crystal	symmetry	case	method	result	lab value
LiTaIrAl	F-43m	biaxially strained by +3% in the (001) plane	PET-MAD-S 1.6 (machine-learned potential)	volume 14.8 Å3/atom	-
Ga3Al3TeSe2S3	P31m	-	PET-OMat-S+D3(BJ) (machine-learned potential)	lowest zone-center optical phonon frequency (negative if imaginary) 63.60 cm-1	-
Zr2V3Al	R-3m	-	r2SCAN+SOC	volume 16.9 Å3/atom	-
TiMoP2	P-3m1	-	DFT (PBEsol)	basal-plane ρλ 15.89 10⁻¹⁶ Ω m²; ρ0λ along c 21.44 10⁻¹⁶ Ω m²	-
CaAuZn2Sn	I4mm	using the CaAuZn2Ge cell parameters	r2SCAN meta-GGA	lowest zone-center optical phonon frequency (negative if imaginary) 36.93 cm-1	-
ZnSiN2	R-3m	uniaxial [11-20] strain of -0.5%	DFT-LDA	strain energy Es 0.338 meV/atom; σ (uniaxial, tension positive) -2.638 GPa	-
Zr3Sc3Ru2Pd4	I4/mmm	+1.6% (110) biaxial strain, out-of-plane dimension fixed	SevenNet-l3i5 (machine-learned potential)	strain energy Es 7.998 meV/atom; direction-averaged in-plane stress σip (positive for tension) 4.192 GPa	-
Mg5S3Se2	Cm	+2.4% (001) biaxial strain, out-of-plane dimension fixed	r2SCAN meta-GGA	strain energy Es 10.29 meV/atom; direction-averaged in-plane stress σip (positive for tension) 2.725 GPa	-
CaGa2P2O7	R32	-	HSE06 hybrid DFT	calculated minimum direct band gap 5.099 eV	-
La6SnSiC2	Fm-3m	-	HSE06 hybrid DFT	incompressibility 68 GPa	-
InGa2Al2P5	Imm2	-	r2SCAN meta-GGA	electron band mass 0.35 m_e	-
Ruddlesden–Popper Sr3Ti2O7	I4/mmm	-	HSE06 hybrid DFT	volume 12.8 Å3/atom	volume 12.92 Å³/atom (diffraction)